Calculated properties

With rSCAN, we obtain for CuSb2Si (space group P4/mmm) (under 4 GPa pressure) an average volume per atom of 19.1 Å³/atom.

With DFT-PBE, we obtain for CaO6PbTiZr (space group F-43m) an average volume per atom of 13.2 Å³/atom.

With revTPSS, we obtain for CdHgTe2 (space group P-6m2) an average volume per atom of 34.7 Å³/atom.

Calculations on MgO2Sn (space group P4mm) with PET-OMAD-S+D3(BJ) (machine-learned potential) yield an average volume per atom of 15.7 Å³/atom.

Calculations on Bi2WO6 (space group Cmce) (+2% uniaxial strain along [001]) with PET-OMat-S (machine-learned potential) yield an average volume per atom of 14.1 Å³/atom. Experimentally, unstrained Bi2WO6 (Pca21) has a volume of 13.53 Å³/atom (296 K, diffraction).

With DFT-PBE, we obtain for HgLa4Se8Zn (space group I-4) (+1% equibiaxial strain in (001)) an average volume per atom of 32.7 Å³/atom.

With DFT (LDA), we obtain for CuSbS2 (space group R3m) an average volume per atom of 20.9 Å³/atom. When CuSbS2 (Pnma) is measured, the volume is 20.70 Å³/atom (diffraction).

Calculations on K2NbSe6Ta (space group Fm-3m) (under 4 GPa pressure) with WC yield an average volume per atom of 24.9 Å³/atom.

Calculations on Cu2In2O5 (space group P6_3/mmc) with DFT-PBE yield an average volume per atom of 13.1 Å³/atom. In the lab, Cu2In2O5 (Pna21) shows a volume of 11.85 Å³/atom (diffraction).

Calculations on Ag3Cu3SbSn (space group Pmm2) (under 4 GPa pressure) with DFT-PBEsol yield an average volume per atom of 15.8 Å³/atom.

Calculations on Ga2NP (space group P3m1) with DFT (LDA) yield an average volume per atom of 15.3 Å³/atom.

With DFT-PBEsol, we obtain for K4P3 (space group Cmcm) an average volume per atom of 29.3 Å³/atom. As measured, it has a volume of 29.86 Å³/atom (diffraction).

With MACE-MPA-0 (machine-learned potential), we obtain for AsPt5Zn (space group P4/mmm) an average volume per atom of 15.9 Å³/atom.

Calculations on Co2IrNb (space group P4/mmm) with DFT (LDA) yield an average volume per atom of 12.4 Å³/atom.

Calculations on NbO8Ti2V (space group Cm) (+2% equibiaxial strain in (001)) with DFT-PBEsol yield an average volume per atom of 12.5 Å³/atom.

Calculations on IIn2P (space group P-6m2) with rev-vdW-DF2 yield an average volume per atom of 38.0 Å³/atom.

With DFT (LDA), we obtain for N6TiZr5 (space group C2/m) (+1.5% axial strain in the [001] direction) an average volume per atom of 11.3 Å³/atom.

Calculations on Ba3IrMn2O9 (space group R3m) with DFT-PBEsol yield an average volume per atom of 13.0 Å³/atom.

Calculations on AlAs2Ga (space group Pm) with SevenNet-l3i5+D3(BJ) (machine-learned potential) yield an average volume per atom of 23.0 Å³/atom.

Calculations on SiGeO4 (space group P1) (at 2 GPa) with DFT-r2SCAN yield an average volume per atom of 16.0 Å³/atom.

With vdW-DF-cx, we obtain for HPTe3 (space group R-3) an average volume per atom of 22.6 Å³/atom.

Calculations on Ge2MoSi4W2 (space group C2) (-1.2% equibiaxial strain in (001)) with PET-OMAD-S (machine-learned potential) yield an average volume per atom of 13.6 Å³/atom.

With DFT-r2SCAN, we obtain for LaLuO6Sc2 (space group Pm) an average volume per atom of 13.0 Å³/atom.

Calculations on Ge2RuSi2Zr (space group C2) (-2% axial strain in the [010] direction) with DFT-PBE yield an average volume per atom of 15.7 Å³/atom.

Calculations on Al3GaIn2N6 (space group P31c) with PET-MAD-S 1.6+D3(BJ) (machine-learned potential) yield an average volume per atom of 12.1 Å³/atom.

Calculations on Li2NiCo3O8 (space group R3m) (at 6 GPa) with DFT-PBE yield an average volume per atom of 9.0 Å³/atom.

With PET-OMAD-S+D3(BJ) (machine-learned potential), we obtain for Janus SSeSn (space group P3m1) an average volume per atom of 22.3 Å³/atom.

With DFT-PBE, we obtain for AlIr2W (space group Fm-3m) an average volume per atom of 15.0 Å³/atom.

Calculations on SiGe (space group P3m1) (at 1 GPa) with GFN1-xTB (tight binding) yield an average volume per atom of 22.8 Å³/atom.

Calculations on Co2CrGa Heusler alloy with DFT-PBEsol yield an average volume per atom of 11.2 Å³/atom. In the lab, it shows a volume of 12.23 Å³/atom (diffraction).

Calculations on Al3As2InP2 (space group I2_12_12_1) with GFN1-xTB (tight binding) yield an average volume per atom of 22.5 Å³/atom.

With PET-MAD-S 1.6 (machine-learned potential), we obtain for YRe2 (space group P63/mmc) an average volume per atom of 18.8 Å³/atom.